{"formula": "GaO (gallium(II) oxide)", "sg": "Imm2", "xc": "r²SCAN", "volume [Å³ per atom]": 15.3}
{"formula": "La2NiSnO6", "sg": "P21/c", "xc": "r2SCAN+U", "volume [Å³ per atom]": 12.9}
{"formula": "MgCo10Zn4Si5", "sg": "I4/m", "xc": "r²SCAN", "volume [Å³ per atom]": 10.9}
{"formula": "CsSc5Al2Hf2N10", "sg": "P-3m1", "xc": "r2SCAN+rVV10", "volume [Å³ per atom]": 12.3}
{"formula": "C7N2S2F5", "sg": "C2/c", "measured": "volume 13.47 Å³/atom (90 K, diffraction)", "xc": "r2SCAN+rVV10", "volume [Å³ per atom]": 12.9}
{"formula": "CdAl2Te4", "sg": "Pc", "xc": "r2SCAN+rVV10", "volume [Å³ per atom]": 32.4}
{"formula": "Cs8PdI6", "sg": "I4/mmm", "xc": "r2SCAN+rVV10", "volume [Å³ per atom]": 48.9}
{"formula": "TlAgMgHgSe4", "sg": "I-4", "xc": "r²SCAN", "volume [Å³ per atom]": 28.5}
{"formula": "PbHfS3", "sg": "Pnma", "measured": "volume 23.40 Å³/atom (diffraction)", "xc": "r2SCAN+rVV10", "volume [Å³ per atom]": 22.8}
{"formula": "Pd5B", "sg": "P21/c", "xc": "r²SCAN", "volume [Å³ per atom]": 13.8}
{"formula": "AgCu3O4", "sg": "P2/m", "xc": "HSE06", "volume [Å³ per atom]": 11.7}
{"formula": "CoNi3Pt2", "sg": "P2/m", "xc": "r²SCAN", "volume [Å³ per atom]": 12.5}
{"formula": "Cs2TiSe3", "sg": "C2/m", "xc": "r2SCAN+rVV10", "volume [Å³ per atom]": 37.9}
{"formula": "Rb2Cu2ThS4", "sg": "C2/m", "xc": "HSE06", "volume [Å³ per atom]": 24.7}
{"formula": "Ni2Si", "sg": "Pnma", "measured": "volume 10.92 Å³/atom (diffraction)", "xc": "r²SCAN", "volume [Å³ per atom]": 10.7}
{"formula": "K2TiO3 (potassium metatitanate)", "sg": "Cmcm", "xc": "r2SCAN+rVV10", "volume [Å³ per atom]": 15.5}